## Cs2SrCl4 (space group I4/mmm), in the Cs2CaCl4 lattice
HSE06 hybrid DFT results
calculated direct gap Eg,dir: 6.455 eV

## Cs2HgGeCl6 (space group Fm-3m)
HSE12 results
calculated direct gap Eg,dir: 2.669 eV
hole conductivity effective mass (directional harmonic mean): 0.468 m_e

## TiSi4C5 (space group I-4m2)
WC results
calculated direct gap Eg,dir: 0.924 eV

## Mg3CdO4 (space group P-43m), in the Mg3ZnO4 lattice
HSE06 hybrid DFT results
calculated direct gap Eg,dir: 3.845 eV

## HgCd3S3Se (space group R3m)
HSE06 hybrid DFT results
calculated direct gap Eg,dir: 1.209 eV

## Zr3PtS3Se5 (space group P3m1)
HSE06 hybrid DFT results
calculated direct gap Eg,dir: 1.289 eV
hole conductivity effective mass (directional harmonic mean): 0.286 m_e

## BaMgAsBr (space group P4/nmm)
TASK results
calculated direct gap Eg,dir: 2.878 eV

## HfZrTiS6 (space group Cm)
rev-vdW-DF2 results
calculated direct gap Eg,dir: 0.505 eV

## CsRb2Na3As2 (space group R-3m)
GGA-PBEsol results
calculated direct gap Eg,dir: 0.271 eV

## PbCdSe2 (space group P-4m2)
HSE06 hybrid DFT results
calculated direct gap Eg,dir: 1.580 eV

## BeMg3Te4 (space group Cm), -1% [010] uniaxial strain
HSE06 hybrid DFT results
calculated direct gap Eg,dir: 3.085 eV

## InGa2As2Sb (space group P3m1)
PBEsol0 results
remark: doubtful
calculated direct gap Eg,dir: 0.229 eV

## Ti2Pt2GeSi (space group R3m), -2.25% [0001] uniaxial strain
GLLB-SC results
calculated direct gap Eg,dir: 1.757 eV

## ilmenite NaNbO3
PBE0 results
calculated direct gap Eg,dir: 6.435 eV
measured: NaNbO3 (Pbcm): smallest direct gap = 4.45 eV (295 K, spectroscopic ellipsometry)

## Mg2HgZn3Se6 (space group P3m1), in the Mg2HgZn3S6 lattice
GGA-PBEsol results
calculated direct gap Eg,dir: 0.800 eV

## Ba2CdH6 (space group P-3m1)
revTPSS results
calculated direct gap Eg,dir: 1.919 eV

## KClF6 (space group R-3), +1.5% [11-20] uniaxial strain
HISS results
calculated direct gap Eg,dir: 4.916 eV

## RbMgSbI6 (space group P312), at 4 GPa
GGA-PBEsol results
calculated direct gap Eg,dir: 2.124 eV

## Mg5ZnO6 (space group P-6m2)
LDA+U results
calculated direct gap Eg,dir: 3.103 eV

## trigonal Mg3As2
B3PW91 results
calculated direct gap Eg,dir: 2.081 eV
measured: Mg3As2 (cubic, Ia-3): band gap = 2.6 eV

## HfPtSn2S8 (space group C2/m)
DD-r2SCANH results
calculated direct gap Eg,dir: 1.821 eV

## NaLuSb2O6 (space group R3)
HSE06 hybrid DFT results
calculated direct gap Eg,dir: 3.243 eV

## Sr2AuP (space group Fm-3m)
B1WC results
calculated direct gap Eg,dir: 1.444 eV

## Ga3AlN4 (space group P-43m)
MS-B86bl results
calculated direct gap Eg,dir: 2.366 eV
measured: Ga3AlN4 (alloy, P63mc): band gap = 3.95 eV (film, 106 nm, 300 K, spectroscopic ellipsometry)